Computed values

Q: What does r²SCAN give for V_Cu^{0} in CuPdS2 (C2/m)?
A: The change of the net moment by a vacancy is 0.00 μB.

Q: What does r²SCAN give for FeSbTe (P2_1/c)?
A: The bulk modulus is 71 GPa.

Task: estimate the r2SCAN+rVV10 result for CaBiO2Cl (P21/m).
Answer: density-of-states mass of the electrons 1.68 mₑ, density-of-states mass of the holes 2.68 mₑ, electrons' least distance to the next band, among the states near their edge 0.39 eV, electron mass in the lightest direction 0.54 mₑ, electron mass in the heaviest direction 3.75 mₑ and distance from the electrons' edge to the other spin's 0.00 eV

Task: estimate the r2SCANh result for NiGa15Si8Te8 (C2).
Answer: density 4.86 g/cm³ and energy above competing phases 101 meV/atom

Q: What does r²SCAN give for Br_i in Sr2Fe2OSe2F2 (I4/mmm) (remark: with one Se atom pushed out of its site)?
A: The volume that one added Br atom takes up is 40.2 Å³.

In experiments on Zr3In (Pm-3m), the volume is 22.18 Å³/atom (diffraction).
Q: What does r²SCAN give for Cu3Au-type Zr3In?
A: The volume is 22.3 Å³/atom.

Task: estimate the DFT-LDA result for Sr2AgScO4 (P4/mmm).
Answer: volume 15.9 Å³/atom

Task: estimate the GGA-PBEsol result for the (10-11) surface of CaCd4Te5 (P3m1) (remark: perhaps lowered by a distortion).
Answer: surface energy 0.28 J/m2